DFT results

Task: estimate the r²SCAN result for V4ZnC2As in P-6m2, hexagonal (+0.75% uniaxial strain along [11-20]).
Answer: lattice constant a 3.016 Å, lattice constant c 12.02 Å, density 6.431 g/cm³, mean distance to the nearest neighbour 2.173 Å, shortest distance from Zn to its first shell of neighbours 2.736 Å and longest distance from Zn to its first shell of neighbours 3.034 Å

Q: What does PBEsol give for In5BP6 in C2/m, monoclinic?
A: The volume is 19.2 Å³ per atom.

Task: estimate the PBEsol result for the barium strontium copper arsenide Ba2SrCu3As3 in R32, rhombohedral (R32 order with 42% unlike pairs).
Answer: formation energy -0.77 eV per atom

Task: estimate the r²SCAN result for La3Ag3Si2Ge in P-62m, hexagonal.
Answer: volume 23.2 Å³ per atom

Q: What does SOGGA give for Al4C2SSe in I-4, tetragonal?
A: The elastic constant C13 is 89.70 GPa, the elastic constant C33 is 157.0 GPa, the elastic constant C44 is 89.33 GPa, the Poisson's ratio (Hill average) is 0.267, the longitudinal speed of sound in a polycrystal is 7.814 km/s and the transverse speed of sound in a polycrystal is 4.403 km/s.

Q: What does HSE06 give for KAuBa2Sb2 in P-6m2 (remark: doubtful: it includes the strain energy of another functional's geometry)?
A: The formation energy is -0.66 eV per atom.

Task: estimate the PBEsol+SOC result for Nb3MnFe2 intermetallic in P4/mmm, tetragonal.
Answer: largest orbital moment on one atom, in size 0.027 μB

Task: estimate the PBEsol result for ZnPo in F-43m, cubic.
Answer: longitudinal speed of sound in a polycrystal 3.031 km/s, transverse speed of sound in a polycrystal 1.592 km/s and elastic Debye temperature 168.8 K

Q: What does r²SCAN give for Ag2Sn3GeAs6 in P1, triclinic?
A: The volume is 26.8 Å³ per atom.

Q: What does HSE06 give for NbAg2 intermetallic in P6/mmm, hexagonal (on the lattice of NbCu2)?
A: The calculated band gap is 0.00 eV.

Task: estimate the HSE06 result for Rb4AuI2Cl in P-1, triclinic.
Answer: calculated band gap 3.72 eV

Q: What does PBEsol give for In3AlGaPAs4 in C2, monoclinic (-4.5% biaxial strain in the (100) plane)?
A: The volume is 24.2 Å³ per atom.

Q: What does r²SCAN give for MgHg3Se3Te in Pmm2?
A: The density of states within about 0.2 eV of the Fermi level is 0.362 states/eV per atom.

Q: What does PBEsol give for ScMn2Ga5 in I4/mmm (spins alternating (100) planes)?
A: The density of states within about 0.4 eV of the Fermi level is 0.675 states/eV per atom, the largest spin moment on one atom is 2.358 μB and the energy relative to the ferromagnetic start is 205.4 meV per Mn atom.

Q: What does PBEsol+D3 give for Li4SnSiS6 in P1, triclinic (+4.5% uniaxial strain along [100], other dimensions held)?
A: The calculated smallest direct gap is 2.211 eV.

Q: What does r²SCAN+D3(BJ) give for the copper indium bromide CuInBr4 in C2/m, monoclinic (remark: doubtful)?
A: The hole mass (harmonic mean over directions) is 2.252 m_e.

Q: What does MACE-MPA-0 (machine-learned potential) give for In2GaPAs2 in I-4m2, tetragonal?
A: The elastic constant C44 is 38.35 GPa, the Poisson's ratio (Hill average) is 0.311, the Vickers hardness (empirical estimate) is 3.910 GPa, the longitudinal speed of sound in a polycrystal is 4.358 km/s, the transverse speed of sound in a polycrystal is 2.281 km/s and the elastic Debye temperature is 254.2 K.

Task: estimate the MACE-MPA-0 (machine-learned potential) result for the tungsten niobium vanadium carbide WNbV2C3 in R3m, rhombohedral.
Answer: volume 11.0 Å³ per atom

Q: What does PBEsol give for CsCl-type CoSi in Pm-3m (+0.8% uniaxial strain along [001])?
A: The volume is 10.4 Å³ per atom.

Q: What does PET-OMat-S (machine-learned potential) give for Cd3SeTe2 in P-3m1, trigonal?
A: The volume is 27.1 Å³ per atom.

Task: estimate the PET-OMAD-S (machine-learned potential) result for Hf2InP in P63/mmc.
Answer: volume 20.1 Å³ per atom

Task: estimate the PBEsol result for the barium cadmium germanide Ba3Cd4Ge2 in C2/m, monoclinic.
Answer: formation energy -0.42 eV per atom

Task: estimate the r²SCANh result for ilmenite NiTiO3 in R-3, rhombohedral (remark: doubtful: the run may have ended in a false, metastable or unconverged electronic or spin state).
Answer: calculated band gap 3.63 eV

Task: estimate the GAM result for MoIrCo5Al intermetallic in Amm2, orthorhombic (-1.5% biaxial strain in the (100) plane, other dimensions held).
Answer: energy relative to the unstrained cell 11.50 meV/atom and mean in-plane stress, positive in tension -9.343 GPa

Q: What does SCAN give for NiAgAl2 intermetallic in Fm-3m, cubic?
A: The density of states within about 0.2 eV of the Fermi level is 0.217 states/eV per atom and the mean Fermi velocity is 11.33 10⁵ m/s.

Task: estimate the HISS result for the calcium lead sulfide CaPb2S3 in P-3m1, trigonal (on the lattice of CaSn2S3).
Answer: calculated band gap 1.78 eV

Task: estimate the rMS-RPBEl result for FeCo2PtN in P4/mmm (at 12 GPa).
Answer: magnetic moment 1.23 μB per atom

Q: What does PBEsol give for the zirconium hafnium vanadium nitride Zr4HfVN6 in C2/m, monoclinic?
A: The lowest optical phonon at the zone centre (negative if imaginary) is 115.0 cm⁻¹.

Q: What does MVS give for the hafnium manganese gallium carbide HfMnGaC in P-6m2, hexagonal (spins ferromagnetic)?
A: The magnetic moment is 0.58 μB per atom.

Q: What does r²SCAN give for KPdF6 in R-3m (-3.6% uniaxial strain along [1-100])?
A: The lattice constant c is 7.229 Å, the density is 3.839 g/cm³, the mean distance to the nearest neighbour is 1.975 Å, the shortest distance from K to its first shell of neighbours is 2.625 Å, the longest distance from K to its first shell of neighbours is 2.922 Å and the mean transverse strain is 1.014 %.

Task: estimate the r²SCAN result for the vanadium oxide V8O15 in P-1, triclinic (+0.75% uniaxial strain along [010]).
Answer: volume 9.9 Å³ per atom
As measured, unstrained V8O15 (P-1) has a volume of 9.90 Å³/atom (diffraction).

Task: estimate the PET-OMat-S (machine-learned potential) result for Ir12FeCo2 intermetallic in I4/m, tetragonal.
Answer: lowest optical phonon at the zone centre (negative if imaginary) 109.8 cm⁻¹